At the HSE06 level, Li₆AsTeI (space group Cmcm) shows a calculated band gap of 2.57 eV.

At the PBE level, Ti6RhIr (space group Pm-3) shows a cell volume per atom of 15.8 Å^3/atom.

At the HSE06+D3 level, Lu₂Po₂Te (space group R3̄m) shows a formation energy with respect to competing phases of 42 meV/atom.

According to PBE, nickel gallium sulfide (space group P3̄m1) has a formation energy of -0.56 eV per atom.

At the PBE level, Cs₂AgSb (space group Cmcm) shows a calculated minimum direct band gap of 1.13 eV.

At the r2SCAN level, EuIrSi (space group I4₁md) shows a formation energy of -0.83 eV per atom.

At the r²SCAN+U level, MnTiO₄ (space group P4̄2₁m) shows a shear modulus G of 121 GPa and an elastic modulus of 311 GPa.

At the r²SCAN+U level, Mn₂VF₆ (space group P312) shows a cell volume per atom of 12.7 Å^3/atom.

At the r2SCAN level, TlAl3Te6 (space group Pm) shows a formation energy of -0.35 eV per atom.

According to PBE0, TlAlF6 (space group P4122) has a calculated minimum direct band gap of 5.84 eV, a calculated band gap including spin-orbit coupling of 5.82 eV, a mass density of 3.82 g cm⁻³ and a formation energy with respect to competing phases of 26 meV/atom.

According to r2SCAN, NaNb₂O₄ (space group Pnnm) has a total magnetic moment per atom of 0.00 Bohr magnetons per atom.

At the PBE level, SrCuF₄ (space group R3̄) shows a formation energy of -2.67 eV per atom.

According to r2SCAN, PmCl₂F (space group C2/c) (remark: 4f moments left out) has a total magnetic moment per atom of 0.00 Bohr magnetons per atom.

According to r2SCAN, SrCuBiF (space group P4/nmm) has a total magnetic moment per atom of 0.00 Bohr magnetons per atom.

According to r2SCAN, SrPt₄Si₄ (space group P4₂/nmc) has a total magnetic moment per atom of 0.00 Bohr magnetons per atom.

At the r²SCAN+U level, manganese chromate (space group Cmcm) shows a total magnetic moment per atom of 0.83 Bohr magnetons per atom. Measurements on Mn0.5Cr0.5O2 (alloy, orthorhombically distorted rutile, CaCl2 type, Pnnm) find a saturation moment per atom of 0.107 μB.

According to r2SCAN, Rb₃TaS₄ (space group I4̄3m) has an ε_elec from r2SCAN of 3.47.

According to r2SCAN, CaAl2O(BO3)2 (space group P-6) has a mass density of 2.41 g cm⁻³, a formation energy with respect to competing phases of 29 meV/atom and a cohesive energy per atom of 6.50 eV per atom.

At the r2SCAN level, SrRh₃Pt₂ (space group P6/mmm) shows a mass density of 12.15 g cm⁻³, a formation energy with respect to competing phases of 189 meV/atom, a cohesive energy per atom of 5.20 eV per atom and an electronic DOS g(E_F) of 0.93 per eV per atom.

According to r²SCAN+U fit to orders, nickel orthotitanate (space group Fd3̄m) (transition: Curie) has a Curie-Weiss temperature from energy mapping of 14 K.

According to r2SCAN, NpGaGe (space group Cc) has a cell volume per atom of 21.6 Å^3/atom.

At the r2SCAN level, MnV₂N₃ (space group P6̄2m) (no spin) shows a calculated band gap of 0.00 eV.

At the r2SCAN level, tungsten dinitride (space group P6̄m2) shows a calculated band gap of 1.25 eV.

At the r2SCAN level, CsFeO(SO₄) (space group P2₁) shows a total magnetic moment per atom of 0.00 Bohr magnetons per atom.

According to r2SCAN, Li2Pd2In (space group P41212) has a cell volume per atom of 15.1 Å^3/atom.

At the r2SCAN level, calcium metatantalate (space group P2/c) shows a calculated band gap of 3.12 eV. Experiment gives CaTa2O6 (phase not stated) a band gap of 4.0 eV.

At the PBEsol level, LiAlO2 (space group P41212) shows a calculated minimum direct band gap of 4.63 eV.

At the HSE06 level, Rb₃Ag₃Sb₂ (space group R3̄m) shows a total magnetic moment per atom of 0.00 Bohr magnetons per atom.

According to r²SCAN+rVV10, CsSnI3 (space group Pnma) has a cell volume per atom of 47.5 Å^3/atom. When it is measured, the volume is 43.59 Å³/atom (300 K, diffraction).

According to r2SCAN, tellurohauchecornite (BiNi₉TeS₈) (remark: the magnetic order is undecided) has a largest atomic magnetic moment of 0.43 μB, a magnetization of 0.00 T, an absolute value of the spin polarization at E_F of 0.0 % and a min(E_non-FM) − E_FM of -4 meV per magnetic atom.

According to PBE, nickel monoaluminide (space group P2₁3) has a formation energy of -0.63 eV per atom. Experimentally, NiAl (Pm-3m) has a formation enthalpy of -118 kJ/mol, or -0.611 eV/atom.

At the r2SCAN level, TiFe₄Si₃ (space group P4/mmm) shows a total magnetic moment per atom of 0.00 Bohr magnetons per atom.